| Compound | Space group | Case | Theory | Remark | Result | observed |
|---|---|---|---|---|---|---|
| Cu<sub>9</sub>FeTi<sub>2</sub> | P4/mmm | - | DFT-PBEsol | - | lowest q = 0 optical phonon frequency ν<sub>opt</sub> (minus sign if imaginary) 70.73 cm^-1 | - |
| Ca2MnRh3 | R-3m | - | DFT (r2SCAN) | doubtful: it includes the strain energy of another functional's geometry | formation energy from the elements -0.4 eV/atom | - |
| Cu<sub>2</sub>Ni | Cmcm | - | DFT-PBEsol | - | V/N 11 Å^3/atom | - |
| TaHfSe<sub>4</sub> | P-3m1 | - | DFT (LDA) | - | V/N 22 Å^3/atom | - |
| Mn<sub>2</sub>HgMgTe<sub>4</sub> | R3m | - | hybrid DFT (HSE06) | not the ground state | formation energy from the elements -0.7 eV/atom | - |
| Al<sub>2</sub>In<sub>3</sub>P<sub>3</sub>As<sub>2</sub> | Cm | - | DFT-PBEsol | - | threshold energy for strong absorption (10 per micrometer) 2.194 eV; reflectance (589 nm) 37.15 %; refractive index at 589 nm 4.086; imaginary refractive index (589 nm) 0.366; refractive index at 193 nm 1.103; imaginary refractive index (193 nm) 2.500 | - |
| Zn<sub>3</sub>CdO<sub>4</sub> | P-4m2 | -1.5% equibiaxial strain in (001) | hybrid DFT (HSE06) | - | V/N 13 Å^3/atom | - |
| HgCdCu<sub>4</sub>I<sub>8</sub> | Amm2 | - | SCAN+rVV10 | - | hole effective mass m<sub>h</sub>* harmonically averaged over directions 0.593 m0 | - |
| Rb<sub>3</sub>KI<sub>4</sub> | Cmmm | - | CAM-B3LYP | - | computed band gap 7.6 eV | - |
| Ga<sub>2</sub>Ru | Fddd | +1% equibiaxial strain in (001), other strain components zero | B3PW91 | - | computed minimum vertical band gap 1.819 eV | - |
| Sn<sub>2</sub>HgSe<sub>3</sub> | I4/mmm | - | DFT-PBEsol | - | bulk elastic modulus 59 GPa | - |
| BiLa<sub>4</sub>S<sub>7</sub> | P-4m2 | external pressure of 2 GPa | DFT (r2SCAN) | - | V/N 24 Å^3/atom | - |
| tetragonal InAgSe<sub>2</sub> | - | - | rMGGAC | doubtful: the run may have ended in a false, metastable or unconverged electronic or spin state | threshold energy for strong absorption (10 per micrometer) 2.652 eV; reflectance (589 nm) 21.39 %; refractive index at 589 nm 2.694; imaginary refractive index (589 nm) 0.249; refractive index at 193 nm 2.449; imaginary refractive index (193 nm) 1.669 | refractive index = 2.62 (chalcopyrite, at 10600 nm) |
| InSbSiTe<sub>4</sub> | - | nanosheet, in the unit cell of InSbGeTe<sub>4</sub> | vdW-DF | doubtful | EA 4.2 eV | - |
| TiHgS2 | R-3m | - | M11-L | - | near-Fermi-level density of states (DOS, window half-width ≈ 0.2 eV) 0.460 states/eV per atom; ⟨v<sub>F</sub>⟩ 2.734 10⁵ m/s | - |
| C<sub>2</sub>H<sub>6</sub>Cd | P2<sub>1</sub>/c | - | HSE06+D3(BJ) | doubtful: it includes the strain energy of another functional's geometry | formation energy from the elements 0.0 eV/atom | - |
| Sn<sub>3</sub>SSe<sub>3</sub>Te<sub>2</sub> | P3m1 | ordering with P3m1 symmetry, 0% of pairs unlike | r2SCAN+D3(BJ) | - | near-Fermi-level density of states (DOS, window half-width ≈ 0.4 eV) 0.207 states/eV per atom; relative energy vs. the P3m1 ordering with 25% heteroatomic pairs -0.201 meV per atom | - |
| AlTi<sub>4</sub>C<sub>2</sub>S | P-6m2 | - | PET-OMAD-S (machine-learned potential) | - | V/N 13 Å^3/atom | - |
| Al<sub>4</sub>W | I4/m | - | hybrid DFT (HSE06) | doubtful: the cell is unstable against strain in DFT | single-crystal elastic constant C11 123.3 GPa; single-crystal elastic constant C12 196.7 GPa; single-crystal elastic constant C13 93.30 GPa; single-crystal elastic constant C33 229.6 GPa; single-crystal elastic constant C44 44.40 GPa | - |
| TiHfO<sub>4</sub> | Cmmm | - | hybrid DFT (HSE06) | - | formation energy from the elements -3.4 eV/atom | TiHfO4 (orthorhombic alpha-PbO2 type, disordered, Pbcn): formation enthalpy = -2034 kJ/mol, or -3.513 eV/atom (powder, 298 K, oxide-melt solution calorimetry with tabulated oxide enthalpies) |
| BiIn<sub>2</sub>Cu<sub>3</sub> | Amm2 | - | vdW-DF-C09 | - | V/N 19 Å^3/atom | - |
| CoUSb | F-43m | - | DFT-PBEsol | - | lowest q = 0 optical phonon frequency ν<sub>opt</sub> (minus sign if imaginary) 139.0 cm^-1 | - |
| Ni<sub>2</sub>PdHfSi<sub>4</sub> | Pm | uniaxial strain ε = -1.2% along [001] | DFT (LDA) | - | near-Fermi-level density of states (DOS, window half-width ≈ 0.2 eV) 0.416 states/eV per atom | - |
| MgTe | R3m | - | hybrid DFT (HSE06) | - | computed band gap 3.3 eV | MgTe (F-43m): band gap = 3.67 eV (2 K) |